PBE+D3(BJ) predicts that CuPt-ordered GaAs0.5Sb0.5(11-20) (thickness t = 4.2 Å) (remark: doubtful: it includes the strain energy of another functional's geometry) has a surface energy γ of 0.55 J/m².

GGA-PBE predicts that SnBi2GeO7 (space group Imma) has an average distance from Ge to its 6 nearest neighbors of 1.962 Å.

WC gives HfTiCN (space group R3m) an electronic density of states near the Fermi level (within about 0.4 eV) of 0.296 states/eV per atom.

r²SCAN predicts that ordered Al0.5Ga0.5As(010) (space group Cm) (thickness t = 9.9 Å) has a calculated minimum direct band gap of 1.983 eV.

mBJ gives Sn2SiGeO8 (space group Pm) an effective mass of electrons of 0.29 m₀.

Experiment gives CuInSe2 (I-42d) an ionisation energy of 5.65 eV (single crystal, (011) face, photoelectron spectroscopy). DFT-LDA gives the (110) surface of chalcopyrite CuInSe2 (space group I-42d) (8.2 Å film) a valence band maximum below the vacuum level of 5.19 eV.

r²SCAN gives ZrSrO3(001) (space group Pnma) (thickness t = 11.5 Å) a valence band maximum below the vacuum level of 6.01 eV.

GGA-PBE gives the point defect Cu_i⁰ in Bi2O2Se (space group I4/mmm) (periodic cell with 25 atoms) a maximum atomic displacement in the host lattice of 0.313 Å.

revTPSS predicts that L10 PdNi has a mean atomic volume of 12.6 A^3/atom.

DFT-LDA predicts that MgZn2O3 (space group Cmc21) has an effective mass of electrons of 0.23 m₀.

rev-vdW-DF2 predicts that the point defect P_Se in ReHfS2Se2 (space group P-6m2) ((0001) biaxial strain ε∥ = +2.4% (ordered-cell indexing), 1 of 8 sublattice sites) has a substitution energy E_sub of 1.75 eV.

PET-OMat-S (machine-learned potential) predicts that AlGaInAs3(11-20) (space group P3m1) (thickness t = 8.2 Å) has a surface energy γ of 0.51 J/m².

In experiments on RbH (Fm-3m), the volume is 27.35 Å³/atom (298 K, diffraction). PBE+D4 gives rock-salt RbH (space group Fm-3m) a mean atomic volume of 26.3 A^3/atom.

MACE-MPA-0 (machine-learned potential) predicts that the point defect In_Zn in kesterite-type SnZnCu2S4 (on 1 of 4 sublattice sites) has a substitution energy E_sub of 0.67 eV.

SevenNet-l3i5+D3(BJ) (machine-learned potential) gives InSiGeNbO8 (space group I-4m2) a mean atomic volume of 11.3 A^3/atom.

In the lab, bulk TaLiO3 (R3c) shows a smallest direct gap of 4.9 eV (298 K). HSE06@PBE gives ferroelectric TaLiO3(11-20) (thickness t = 7.8 Å) a calculated minimum direct band gap of 4.876 eV.